First-principles data

At the DFT (LDA) level, Mg3Al2N4 (C2/c) (+3% biaxial strain in the (100) plane, other dimensions held) shows an electron effective mass m* of 0.24 m0.
According to PET-OMAD-S (machine-learned potential), ScGaN2 (Fd-3m) has a V/N of 10.3 Å3/atom.
At the DFT-r2SCAN level, a free-standing 2D crystal of VReS4 (+1.5% uniaxial strain along the shortest lattice vector) shows a strain energy E_s of 2.499 meV/atom and a uniaxial stress (tension positive) of 1.892 N/m.
At the DFT-PBEsol level, a free-standing 2D crystal of germanium selenide (GeSe) (+3% uniaxial strain along the shortest lattice vector) shows an ionization potential of 4.45 eV.
At the DFT-PBE level, Ba2AuAlCl8 (P4mm) (remark: doubtful: it includes the strain energy of another functional's geometry) shows an enthalpy of formation of -1.61 eV/atom.
According to PET-OMat-S+D3(BJ) (machine-learned potential), LiCaSb (P4/nmm) has an enthalpy of formation of -0.98 eV/atom.
According to MACE-MPA-0 (machine-learned potential), Zr2Au (I4/mmm) (remark: without LO-TO splitting) has a highest phonon wavenumber at q = 0 (without LO–TO splitting) of 208 cm⁻¹.
According to DFT-PBEsol, BaPbSn2O6 (Amm2) ((100) in-plane biaxial strain of -4.5%) has a strain energy E_s of 61.42 meV/atom and a mean biaxial stress (tension positive) of -17.36 GPa.
According to DFT-PBEsol, CuZr (Pm-3m) ((111) in-plane biaxial strain of +3%, no out-of-plane cell relaxation) has a net magnetization of 0.00 μB/atom.
According to DFT-PBEsol, MnP-type palladium monosilicide (Pnma) has a maximum first-shell Pd–neighbour separation r_max of 2.881 Å.
According to PET-MAD-S 1.6 (machine-learned potential), Li4AgBr5 (I4/mmm) has a polycrystalline shear modulus in the Voigt-Reuss-Hill approximation of 16.04 GPa, an E_Hill of 41.35 GPa, a C11 of 54.86 GPa, a C12 of 22.64 GPa, a C13 of 21.47 GPa and a C33 of 52.74 GPa.
At the GLLB-SC level, 4H-silicon carbide shows a hole eff. mass (directional harmonic avg.) of 0.635 m0. As measured, SiC (P63mc) has a hole mass of 1 m_e (4H, density-of-states).
According to Stillinger-Weber (force field), Zn2Hg2S2TeSe (Pm) ((001) in-plane biaxial strain of -1.5%) has a strain energy E_s of 4.204 meV/atom and a mean biaxial stress (tension positive) of -1.785 GPa.
According to rev-vdW-DF2, PdSeS (P21/c) ((001) in-plane biaxial strain of +0.5%) has a strain energy E_s of 0.289 meV/atom and a mean biaxial stress (tension positive) of 0.563 GPa.
According to DFT-PBEsol, ScGa3O6 (Cm) (remark: doubtful) has a hole eff. mass (directional harmonic avg.) of 3.056 m0.
According to DFT-PBEsol, Ga2Al2Sb3P (P3m1) (+1.5% biaxial strain in the (0001) plane) has an out-of-plane strain ε_⊥ for the (0001) orientation of -0.707 %.
At the DFT-r2SCAN level, Hf3Ni2Si3 (Cmcm) shows a maximum first-shell Ni–neighbour separation r_max of 2.387 Å.
At the PET-OMat-S (machine-learned potential) level, TaTiCo6 (P4/mmm) shows a B_0 of 209 GPa.
At the DFT (LDA) level, LiBO2 (P21/c) (-2.25% uniaxial strain along [001]) shows a computed min. direct gap of 5.651 eV. As measured, unstrained LiBO2 (P21/c) has an optical gap of 7.56 eV (vacuum-UV transmission cutoff).
According to PET-OMAD-S (machine-learned potential), CsKBrI (P4mm) ((100) in-plane biaxial strain of +2%) has a V/N of 47.2 Å3/atom.
According to PET-MAD-S 1.6 (machine-learned potential), HfNb5N6 (P-6m2) has a C44 of 170.5 GPa.
At the DFT-PBE level, AuScGa2 (Fm-3m) shows an enthalpy of formation of -0.40 eV/atom.
At the DFT-PBEsol level, Au2CdInSn (P-6m2) shows a lattice constant a of 4.408 Å, a cell parameter along the c axis of 13.38 Å, a mass density of 10.91 g cm⁻³ and a ⟨d_NN⟩ of 2.790 Å.
According to DFT-PBEsol, CaY2CrO6 (R-3) ((0001) in-plane biaxial strain of -2%) has a V/N of 12.1 Å3/atom.
At the HSE06@PBE level, a sheet of WMoS4 (+1% biaxial strain in its plane) shows a computed energy band gap of 2.08 eV.
According to vdW-DF-C09, anticotunnite lithium sulfide has an electron effective mass m* of 0.80 m0.
At the vdW-DF-cx level, AuNi3Sn4 (Pmma) shows a density of states N(E) averaged over approximately E_F ± 0.4 eV of 0.495 states/eV per atom.
According to SevenNet-l3i5 (machine-learned potential), MgCd2Hg3S6 (P3m1) has a min. optical phonon freq. at Γ (imag. as negative) of 18.81 cm⁻¹.
According to Stillinger-Weber (force field), Zn2STe (P3m1) ((11-20) in-plane biaxial strain of -2.25%, no out-of-plane cell relaxation) has a strain energy E_s of 17.00 meV/atom and a mean biaxial stress (tension positive) of -5.271 GPa.
According to DFT-PBEsol, zincblende gallium nitride has a polycrystalline Poisson's ratio ν (Hill average) of 0.261, an empirically predicted hardness H_V of 16.14 GPa, a polycrystalline longitudinal elastic wave velocity v_l of 7.355 km s⁻¹, a transverse sound velocity v_t of the polycrystalline aggregate of 4.181 km s⁻¹ and a Θ_D (elastic) of 615.4 K. As measured, it has a Knoop hardness of 1830 kgf/mm² (zincblende). As measured, GaN (P63mc) has a Poisson's ratio of 0.255 (isotropic average of measured elastic constants), a longitudinal speed of sound of 7.8 km/s (from the single-crystal elastic constants), a transverse speed of sound of 4.44 km/s (from the single-crystal elastic constants) and a Debye temperature of 592 K (calorimetric, T→0 limit from published cryogenic heat capacities).
According to DFT (LDA), TaWCSi (R3m) has a density of states N(E) averaged over approximately E_F ± 0.2 eV of 0.703 states/eV per atom.
According to spline MEAM (force field), open-framework silicon (Si24) ((001) in-plane biaxial strain of -2.25%) (remark: without LO-TO splitting) has a highest phonon wavenumber at q = 0 (without LO–TO splitting) of 622 cm⁻¹. Experimentally, unstrained Si (Fd-3m) has a highest zone-centre phonon of 520 cm⁻¹ (Raman scattering).